First-principles data

HSEsol predicts that Hf<sub>5</sub>Mn<sub>4</sub>Cu [P4/mmm, No. 123] (ε = +2.4% along [110], all other strain components zero) has a mean density of states in a window of roughly ±0.2 eV centred on E<sub>F</sub> of 0.595 states/eV per atom, an electron spin polarization in an energy window around E<sub>F</sub> of -40.82 % and a largest single-site spin moment (m<sub>max</sub>) of 3.443 Bohr magnetons.
rev-vdW-DF2 gives ordered Ga<sub>2</sub>SSe<sub>1.5</sub>Te<sub>0.5</sub> [Pm, No. 6] a mean density of states in a window of roughly ±0.2 eV centred on E<sub>F</sub> of 0.128 states/eV per atom.
HSEsol gives B2 TiAu [Pm-3m] (at 7.5 GPa) a mean density of states in a window of roughly ±0.2 eV centred on E<sub>F</sub> of 0.499 states/eV per atom, an electron spin polarization in an energy window around E<sub>F</sub> of 16.69 % and a largest single-site spin moment (m<sub>max</sub>) of 0.974 Bohr magnetons. In experiments on TiAu (Pmma), the ordered moment is 0.15 μB (for Ti, at 2 K, by neutron diffraction, on a polycrystal).
GGA-PBEsol predicts that RaCr<sub>2</sub>Bi<sub>2</sub> [I4/mmm, No. 139] has a mean density of states in a window of roughly ±0.2 eV centred on E<sub>F</sub> of 0.611 states/eV per atom and a largest single-site spin moment (m<sub>max</sub>) of 3.462 Bohr magnetons.
HSE gives full-Heusler Co<sub>2</sub>FeSi a mean density of states in a window of roughly ±0.2 eV centred on E<sub>F</sub> of 0.108 states/eV per atom, an electron spin polarization in an energy window around E<sub>F</sub> of 100 % and a largest single-site spin moment (m<sub>max</sub>) of 3.212 Bohr magnetons. In the lab, it shows an ordered moment of 2.6 μB (L2_1 full Heusler, for Fe, 300 K, XMCD at L2).
MS-B86bl predicts that ordered GeCdSe<sub>0.5</sub>Te<sub>1.5</sub> [P3m1, No. 156] has a mean density of states in a window of roughly ±0.2 eV centred on E<sub>F</sub> of 0.223 states/eV per atom.
DFT-LDA predicts that Hf<sub>2</sub>NbSe<sub>2</sub>Te<sub>4</sub> [P3m1, No. 156] (ε<sub>biax</sub> = +4.5% in the (0001) plane, all other strains zero) has a mean density of states in a window of roughly ±0.2 eV centred on E<sub>F</sub> of 0.409 states/eV per atom.
MS0 predicts that RhCu4Al5 [C2/m] (+1.5% biaxial strain in the (010) plane) has a mean density of states in a window of roughly ±0.2 eV centred on E<sub>F</sub> of 0.278 states/eV per atom.
GGA-PBEsol gives FeSi [P6<sub>3</sub>/mmc, No. 194] (NiAs-type before relaxation) a mean density of states in a window of roughly ±0.2 eV centred on E<sub>F</sub> of 0.899 states/eV per atom, a ⟨v<sub>F</sub>⟩ of 3.184 10⁵ m/s, an electron spin polarization in an energy window around E<sub>F</sub> of 13.60 % and a total-energy difference E − E_P213 of 182.4 meV per atom.
TM gives YTi<sub>2</sub>B<sub>2</sub> [I4/mmm, No. 139] (keeping the LaTi<sub>2</sub>B<sub>2</sub> lattice) a mean density of states in a window of roughly ±0.2 eV centred on E<sub>F</sub> of 0.905 states/eV per atom.
rev-vdW-DF2 predicts that 3R-TaSe2 [R3m] (at 8 GPa) has a mean density of states in a window of roughly ±0.2 eV centred on E<sub>F</sub> of 0.764 states/eV per atom and a ⟨v<sub>F</sub>⟩ of 2.954 10⁵ m/s.
DFT-LDA predicts that Ti<sub>2</sub>VPt [Ama2, No. 40] has a mean density of states in a window of roughly ±0.2 eV centred on E<sub>F</sub> of 0.885 states/eV per atom.
GFN1-xTB (tight binding) predicts that ordered Ge<sub>0.75</sub>Sn<sub>0.25</sub>C [Pm, No. 6] has a mean density of states in a window of roughly ±0.2 eV centred on E<sub>F</sub> of 0.279 states/eV per atom.
r²SCAN predicts that NiCu<sub>3</sub>Ru<sub>5</sub> [Imm2, No. 44] (ε<sub>biax</sub> = +1% in the (001) plane, all other strains zero) has a mean density of states in a window of roughly ±0.2 eV centred on E<sub>F</sub> of 0.958 states/eV per atom, a strain energy per atom of 4.272 meV per atom and an average in-plane normal stress (+ tensile, − compressive) of 5.487 GPa.
HSE03 gives La<sub>2</sub>Ni<sub>4</sub>Sb<sub>2</sub>CN [C2/m, No. 12] a mean density of states in a window of roughly ±0.2 eV centred on E<sub>F</sub> of 0.443 states/eV per atom.
rVV10 predicts that NbWMoSe6 [P3m1] has a mean density of states in a window of roughly ±0.2 eV centred on E<sub>F</sub> of 0.341 states/eV per atom, a G<sub>H</sub> of 29.44 GPa, an aggregate Young's modulus Y (VRH) of 73.86 GPa, an elastic stiffness c11 of 156.4 GPa, an elastic stiffness c12 of 44.67 GPa and an elastic stiffness c13 of 16.93 GPa.
HSE gives MnFe<sub>6</sub>Ge [P-6m2, No. 187] (ε = +3.6% along [11-20], all other strain components zero) (remark: doubtful: the cells may differ in a second way, such as a distortion that only some of them made, so their differences needn't come from the stated change) a mean density of states in a window of roughly ±0.2 eV centred on E<sub>F</sub> of 0.340 states/eV per atom.
r²SCAN predicts that δ-AuSn [P63/mmc] has a mean density of states in a window of roughly ±0.2 eV centred on E<sub>F</sub> of 0.316 states/eV per atom and a ⟨v<sub>F</sub>⟩ of 12.05 10⁵ m/s.
DFT-LDA predicts that MnB<sub>4</sub> [Immm, No. 71] has a mean density of states in a window of roughly ±0.2 eV centred on E<sub>F</sub> of 0.208 states/eV per atom, an electron spin polarization in an energy window around E<sub>F</sub> of -3.54 % and a largest single-site spin moment (m<sub>max</sub>) of 0.491 Bohr magnetons.
LDA (VWN) gives RuCo<sub>6</sub>Ni [P4/mmm, No. 123] a mean density of states in a window of roughly ±0.2 eV centred on E<sub>F</sub> of 1.558 states/eV per atom, an electron spin polarization in an energy window around E<sub>F</sub> of -21.47 % and a largest single-site spin moment (m<sub>max</sub>) of 1.638 Bohr magnetons.
MGGAC predicts that MAX-phase Nb<sub>2</sub>GaC (ε = +2.4% along [11-20], all other strain components zero) has a mean density of states in a window of roughly ±0.2 eV centred on E<sub>F</sub> of 0.429 states/eV per atom.
r²SCAN gives IrCuZnGa [I-4m2, No. 119] (under biaxial strain of -1.2% in the (001) plane) a mean density of states in a window of roughly ±0.2 eV centred on E<sub>F</sub> of 0.294 states/eV per atom, a ⟨v<sub>F</sub>⟩ of 7.391 10⁵ m/s, a strain energy per atom of 1.691 meV per atom and an average in-plane normal stress (+ tensile, − compressive) of -1.947 GPa.
r²SCAN predicts that Ru7Al3 [C2/m] has a mean density of states in a window of roughly ±0.2 eV centred on E<sub>F</sub> of 0.716 states/eV per atom.
mBEEF gives MnFe<sub>3</sub>Pd<sub>3</sub>Ni [Pmm2, No. 25] (remark: doubtful: the average over energy may be far from the value at the Fermi level itself, and can even change the other way) a mean density of states in a window of roughly ±0.2 eV centred on E<sub>F</sub> of 0.633 states/eV per atom.